First-principles data

Experimentally, ZnGeN2 (beta-NaFeO2-type orthorhombic, Pna21) has a band gap of 3.4 eV (powder, UV-vis diffuse reflectance).
Q: What does evGW0 give for tetragonal ZnGeN₂ (I4̄2d)?
A: The calculated band-gap energy is 3.36 eV.

Experimentally, WO3 (P21/c) has a band gap of 2.75 eV (crystalline).
Task: estimate the HSE result for rhombohedral WO₃ (R3̄c).
Answer: calculated band-gap energy 2.15 eV